Calculated properties

compound  space group  case  measured  theory  remark  result
Ga₂Li₂SSe₃  C2  -  -  DFT-PBEsol  -  mass per unit volume 3.962 g cm⁻³; average nearest-neighbour interatomic distance 2.365 Å; unit-cell edge length a 12.02 Å; lattice parameter b 5.809 Å; lattice parameter c 5.731 Å; ∠(a, c) of the conventional cell 117.8 degrees
Ca₂Pt₃Rh  R-3m  -  -  DFT-r2SCAN  -  unit-cell edge length a 5.386 Å; lattice parameter c 13.14 Å; mass per unit volume 11.60 g cm⁻³; average nearest-neighbour interatomic distance 2.837 Å
Bi₃Sn  R-3m  -  -  DFT-PBEsol  without LO-TO splitting  highest Γ-point phonon frequency 85 cm^-1
CrV  Pm-3m  -  -  vdW-DF3-opt2  -  near-Fermi-level density of states (DOS, window half-width ≈ 0.4 eV) 1.037 states/eV per atom; ΔE_mix vs. Im-3m V and Im-3m Cr -82.21 meV atom⁻¹
NiAg7  Fm-3m  -  -  DFT-r2SCAN  -  electron-phonon coupling constant λ 0.095; electron mean free path (EMFP) at room temperature 45.76 nm
Rb2TaSCl5  I4mm  -  -  rev-vdW-DF2  -  elastic constant C33 23.81 GPa; elastic constant C44 10.71 GPa; Poisson's ratio (Voigt–Reuss–Hill average) 0.276; polycrystalline longitudinal elastic wave velocity v_l 2.793 km s⁻¹; polycrystalline shear wave velocity 1.554 km s⁻¹; Debye temperature from elastic constants 170.0 K
cubic CsF₃Pb  Pm-3m  -  -  DSH  -  calculated band gap 5.51 eV
AuTi₂W  Ama2  -  -  DFT-PBEsol  -  cell volume per atom 15.8 A^3/atom
GaMgOP  Pca2₁  -  -  DFT-PBEsol  -  static dielectric constant 11.8
CNb₂Si₂Sr  P4/mmm  -  -  DFT-HSE06  -  lowest optical-branch frequency at the BZ center (negative for an imaginary mode) 131.7 cm^-1
stannite Cu₂GeHgS₄  I-42m  +3.38% shear, axes [001] and [110]  unstrained Cu2GeHgS4 (high-temperature orthorhombic, Pmn21): band gap 1.6 eV  DFT-HSE06  -  calculated lowest direct bandgap 1.095 eV
Al  R-3m  -  -  DFT-r2SCAN  doubtful: two programs disagree under PBEsol  average nearest-neighbour interatomic distance 2.611 Å; unit-cell edge length a 7.100 Å
PdAlSn  F-43m  -  -  vdW-DF3-opt1  -  cell volume per atom 19.6 A^3/atom
stannite-type Cu₂Se₄SnZn  -  -2% (110) biaxial strain  -  DFT-PBEsol  -  lowest optical-branch frequency at the BZ center (negative for an imaginary mode) 51.78 cm^-1
SrYAuS3  Cmcm  -  -  DFT-PBEsol  without LO-TO splitting  highest Γ-point phonon frequency 304 cm^-1
N₂O₂S₃  C2/c  at 2 GPa  -  HSE06+D3(BJ)  -  calculated lowest direct bandgap 2.284 eV
Cu3N  Pm-3m  +0.8% biaxial strain in the (110) plane  Cu3N (cubic anti-ReO3, Pm-3m): highest zone-centre phonon 629.1 cm⁻¹ (film, FTIR reflectivity and transmissivity)  DFT-HSE06  without LO-TO splitting  highest Γ-point phonon frequency 666 cm^-1
CdGa₂Se₃Te  P1  -  -  r2SCAN+D3(BJ)-ATM  doubtful: it includes the strain energy of another functional's geometry  ΔH_f -0.66 eV atom⁻¹
Ge₂S₂Se₄Te  C2  -  -  r2SCAN+rVV10  -  mass per unit volume 5.020 g cm⁻³; average nearest-neighbour interatomic distance 2.511 Å; unit-cell edge length a 6.305 Å; lattice parameter b 11.02 Å; lattice parameter c 6.223 Å; ∠(a, c) of the conventional cell 92.18 degrees
CuPdV₂  P4/mmm  fixed V₂NiCu cell  -  r2SCAN+SOC  -  near-Fermi-level density of states (DOS, window half-width ≈ 0.2 eV) 0.891 states/eV per atom; mean Fermi speed 3.720 10⁵ m/s
AuCuPdSn₂  P3m1  -  -  DFT-PBEsol  -  ΔH_f -0.23 eV atom⁻¹
anduoite (As₂Ru)  -  uniaxial strain ε = +2% along [001]  unstrained As2Ru (Pnnm): thermal conductivity 16 W/(m K) (polycrystal, 295 K, laser flash)  DFT-PBEsol  -  lowest optical-branch frequency at the BZ center (negative for an imaginary mode) 128.3 cm^-1; orientation-averaged phonon thermal conductivity at room temperature 34.86 W/m-K; directionally averaged lattice thermal conductivity at room temperature without isotope scattering 37.32 W/m-K
Ca2FeCo3Si4  C222  -  -  PET-OMat-S (machine-learned potential)  -  polycrystalline shear wave velocity 4.014 km s⁻¹; Debye temperature from elastic constants 534.4 K
BeN₂OSr₃  P4/mmm  fixed Ca₃BeN₂O cell  -  DFT-HSE06  -  calculated band gap 1.93 eV